[DFT-PBEsol] Si3Bi4 [P-43m]: compression modulus = 43 GPa
[CAM-B3LYP] SrZrO3 [Pnma], -1.2% uniaxial strain along [100]: calculated minimum direct band gap = 8.559 eV, strain-induced change in total energy = 1.410 meV per atom, uniaxial tensile stress (negative in compression) = -2.696 GPa
[DFT-PBEsol] Si2CN4 [Aea2], -4.5% biaxial strain in the (010) plane: calculated minimum direct band gap = 4.200 eV
[PET-OMat-S (machine-learned potential)] Cd5Ir6Al [Immm]: volume per atom = 16.6 Å³ per atom
[DFT-PBEsol] Au2CuSn [Fm-3m]: volume per atom = 17.3 Å³ per atom
[MACE-MPA-0 (machine-learned potential)] ZrPd5In [P4/mmm]: compression modulus = 117 GPa
[DFT (r2SCAN)] Cu2ZnGa2S5 [Cm], +2.4% biaxial strain in (010), no Poisson relaxation: average nearest-neighbor distance = 2.311 Å, distance from gallium to the closest atom in its first coordination shell = 2.287 Å, maximum distance from Ga to its first-shell neighbors = 2.362 Å
[DFT (r2SCAN)] Ca2Pd6Ga [C2/m], -1% uniaxial strain along [100]: unit-cell parameter a = 9.611 Å, length of lattice vector b = 5.677 Å, unit-cell parameter c = 6.126 Å, D_calc = 8.087 g/cc, average nearest-neighbor distance = 2.587 Å, distance from palladium to the closest atom in its first coordination shell = 2.457 Å
[HSEsol] Fr3HBr2 [P-3m1], on the lattice of Fr3HCl2: C33 = 21.39 GPa, C44 = 14.09 GPa, Poisson's ratio (Hill) = 0.324, vL (polycrystal) = 2.054 km s⁻¹, polycrystalline transverse sound velocity = 1.049 km s⁻¹, Debye temperature (elastic) = 102.1 K
[DFT (r2SCAN)] ZrFeGa [P-62m]: mean density of states in a window of roughly ±0.2 eV centred on EF = 0.823 states/eV per atom
[DFT-PBEsol] La2Pd4Si4ON [P4/mmm]: E_f = -1.19 eV per atom
[SCAN] CaMoO4 [I41/a], under 16 GPa (remark: doubtful): direction-averaged hole mass mh (harmonic mean) = 2.827 m_e
[DFT (r2SCAN)] GaNbO4 [Pnc2]: direction-averaged hole mass mh (harmonic mean) = 2.147 m_e, Voigt–Reuss–Hill shear modulus = 76.36 GPa, aggregate Young's modulus Y (VRH) = 203.6 GPa, Poisson's ratio (Hill) = 0.333, vL (polycrystal) = 7.206 km s⁻¹
[DFT (r2SCAN)] VPd7 [I4/mmm], +1% isotropic strain within the (110) plane: volume per atom = 14.8 Å³ per atom
[MACE-MPA-0 (machine-learned potential)] SrIr2In9 [P6/mmm], +2.4% isotropic strain within the (11-20) plane: strain-induced change in total energy = 4.230 meV per atom, mean biaxial stress (tension positive) = 1.095 GPa
[DFT-PBEsol] tetragonal WO3 [P4/ncc], under uniaxial strain of -0.75% in the [001] direction: unit-cell parameter a = 5.283 Å, unit-cell parameter c = 7.774 Å, D_calc = 7.098 g/cc, average nearest-neighbor distance = 1.839 Å, distance from oxygen to the closest atom in its first coordination shell = 1.776 Å, maximum distance from O to its first-shell neighbors = 1.903 Å [experiment: unstrained WO3 (P21/c): density 7.16 g/cm³; unstrained WO3 (P4/ncc): a = 5.288, c = 7.863 Å (diffraction)]
[MACE-MPA-0 (machine-learned potential)] NiAg8 [I4/mmm]: Voigt–Reuss–Hill shear modulus = 29.06 GPa, aggregate Young's modulus Y (VRH) = 78.57 GPa, C11 = 136.2 GPa, C12 = 48.93 GPa, C13 = 78.97 GPa, C33 = 108.1 GPa
[GW (G0W0 from r2SCAN)] BaCuBiS3 [P21/m], uniaxial strain ∥ [010]: +1.5%, transverse dimensions constant: calculated E_gap = 1.38 eV
[DFT-PBEsol] MgCd3SeTe3 [P3m1]: lowest zone-centre optic mode frequency (negative when imaginary) = 25.86 cm-1, absorption edge at α = 10 μm⁻¹ = 2.353 eV, power reflection coefficient at 589 nm = 26.96 %, n(589 nm) = 3.107, extinction coefficient at 589 nm = 0.383, n(193 nm) = 1.459
[DFT (r2SCAN)] Ga2Al4N5P [P3m1]: power reflection coefficient at 589 nm = 15.61 %, n(589 nm) = 2.299, n(193 nm) = 2.570
[MACE-MPA-0 (machine-learned potential)] La5CoSn [P4/mmm]: lowest zone-centre optic mode frequency (negative when imaginary) = 32.23 cm-1
[r2SCAN+D3(BJ)] Cd5HgS3Se3 [P3m1]: volume per atom = 26.9 Å³ per atom
[DFT (r2SCAN)] Nb6MoRu [Cmmm]: volume per atom = 17.1 Å³ per atom
[MACE-MPA-0 (machine-learned potential)] AlGa [R-3m]: energy relative to the Amm2 phase = -21.10 meV per atom
[DFT-PBEsol] SnZn3 [Pm-3m]: lowest zone-centre optic mode frequency (negative when imaginary) = 25.06 cm-1
[SevenNet-0 (machine-learned potential)] NiGe4 [P3121], +2% isotropic strain within the (0001) plane: volume per atom = 17.5 Å³ per atom
[DFT-PBEsol] Ba3As2Bi [P-62m]: Voigt–Reuss–Hill shear modulus = 14.45 GPa, aggregate Young's modulus Y (VRH) = 37.91 GPa, C11 = 52.82 GPa, C12 = 29.99 GPa, C13 = 21.51 GPa, C33 = 51.58 GPa
[HISS+SOC] LiLu2NbO6 [P21/c], +1.6% isotropic strain within the (010) plane: electron effective mass m* = 1.40 m_e
[PET-OMat-S (machine-learned potential)] Ga4NAs2Bi [R3m]: volume per atom = 22.8 Å³ per atom
[DFT (r2SCAN)] CsCuBr3 [I4/mmm]: calculated minimum direct band gap = 0.221 eV
[PET-OMat-S+D3(BJ) (machine-learned potential)] RbAlS2 [Ama2]: E_f = -1.36 eV per atom
[hybrid DFT (HSE06)] NbCoCu4 [F-43m], +1.5% isotropic strain within the (001) plane (remark: doubtful: the average over energy may be far from the value at the Fermi level itself, and can even change the other way): mean density of states in a window of roughly ±0.2 eV centred on EF = 0.156 states/eV per atom